Compound, Space group, Case, Theory, Result, experiment
AlLi5Zn2, "P21/m, #11", -, PBE, magnetization M 0.00 μ_B/atom, -
AlPO4, Cmcm, -, r2SCAN0, calculated E_gap 8.80 eV, AlPO4 (phase not stated): optical gap = 8.1 eV
delafossite AgO2Sc, "R-3m, #166", -, r2SCAN+rVV10, calculated smallest direct gap 3.20 eV, -
Lu2O4SbZr, "P4/mmm, #123", -, r2SCAN, formation enthalpy -3.18 eV/atom, -
Cl16ScTi6, "P-3m1, #164", "double counting: following, kelvin: 600", "PBEsol+DMFT at 600 K, paramagnetic", "band gap of the paramagnetic state from DMFT 0.0 eV; DMFT quasiparticle mass enhancement m*/m_b 2.1; electronic specific heat coefficient γ per formula unit from dynamical mean-field theory 127.7 mJ/(mol K²); maximum persistent local moment μ_loc (one Cartesian component, paramagnetic DMFT) 0.6 Bohr magnetons; maximum root-mean-square z component of the instantaneous local moment in DMFT 1.53 Bohr magnetons", -
MgSeTe2V2, "Ama2, #40", -, "r2SCAN linear response, Monte Carlo", Néel point calculated by the linear-response method 303 K, -
AlCuN3P, "Cc, #9", -, r2SCANh, calculated smallest direct gap 3.47 eV; theoretical density 4.49 g/cc; E_hull (compound itself excluded from the hull) 44 meV per atom, -
Bi2Ge2PoTe4, "P3m1, #156", -, r2SCAN+D4, layer exfoliation energy 20.8 meV/Å^2, -
InSc, "P4/mmm, #123", -, r2SCAN, theoretical density 5.96 g/cc; cohesive energy 3.77 eV/atom; N(E_F) 0.539 per eV per atom, -
BiCaK, "P63/mmc, #194", -, r2SCAN+rVV10, volume 33.1 Å^3/atom, -
ClINbS2, "Cm, #8", -, r2SCAN+rVV10, theoretical density 4.12 g/cc; E_hull (compound itself excluded from the hull) 28 meV per atom; cohesive energy 4.14 eV/atom, -
AlLu3Pt5, "P-62m, #189", non-spin-polarized, PBE, formation enthalpy -1.18 eV/atom, -
Tm(OH)3 (thulium hydroxide), "P63/m, #176", -, optB86b-vdW, formation enthalpy -2.06 eV/atom, -
PbO, R3, -, r2SCAN with spin-orbit coupling, "r2SCAN Rashba coefficient α_R at the CBM 0.76 eV Å; proportion of conduction band edge spin polarization along one axis, r2SCAN meta-GGA 45 %; overall uniaxial spin fraction at the conduction band minimum in r²SCAN 39 %; valley splitting Δ_v of the valence band edge at the r²SCAN level 0.000 meV", -
Eu2SiO4 (europium orthosilicate), "P21/m, #11", -, r2SCAN+rVV10, volume 14.3 Å^3/atom, Eu2SiO4 (Pnma): volume = 14.10 Å³/atom (diffraction)
Cr2MnNiO6, "R3, #146", -, r2SCAN+U, shear modulus 120 GPa; elastic modulus (E) 306 GPa, -
Ca2GaLi, "Fm-3m, #225", element: Li, r2SCAN, average binding energy of the Li atoms 0.39 eV/atom; average voltage for full Li extraction 0.39 V; ΔV/V_0 on Li insertion (V_0 = volume of the Li-free host) 5.9 %; E_hull of the fully Li-depleted phase (that phase excluded from the hull) 122 meV per atom; magnitude of the volume change on inserting all its Li 5.9 %, -
BeNiSiTm, "Cmc21, #36", -, PBE, theoretical density 7.38 g/cc; N(E_F) 0.35 per eV per atom, -
CeMgRu2B8, Amm2, -, r2SCAN, volume 10.0 Å^3/atom, -
AuKS, "Cmcm, #63", -, r2SCAN, formation enthalpy -0.88 eV/atom, -
Mg3IrO6, R3, -, r2SCAN, calculated E_gap 0.70 eV, -
Li6TmIr2, P-3m1, -, PBE, formation enthalpy -0.18 eV/atom, -
Tl3Fe2Mo2O13, Cm, -, r2SCAN+U, formation enthalpy -1.36 eV/atom, -
defect chalcopyrite cadmium thioaluminate, "I-4, #82", -, a fit to the RPA's screening (on r2SCAN's bands), range-separation parameter of the model dielectric function 1.24 Å⁻¹, -
AlAs2In3P2, "Pmc21, #26", -, mBJ, calculated difference between the lowest direct gap and the fundamental band gap in mBJ 0.00 eV, -
Na4O12P3V2, "R-3c, #167", -, r2SCAN, volume 11.7 Å^3/atom, -
LiLuPtSn, "F-43m, #216", -, PBE, magnetization M 0.00 μ_B/atom, -
Hg2MnUO6, P21/c, -, r2SCAN+U, volume 13.3 Å^3/atom, -
RbBF4, I-4, -, r2SCAN, calculated E_gap 8.94 eV, -
Cs2Te3, "Cmc21, #36", -, r2SCAN, magnetization M 0.00 μ_B/atom, -
AgF6ScTl2, "Fm-3m, #225", -, r2SCAN, magnetization M 0.00 μ_B/atom, -
CSi3Ta5 Nowotny phase, -, -, r2SCAN, volume 14.4 Å^3/atom, -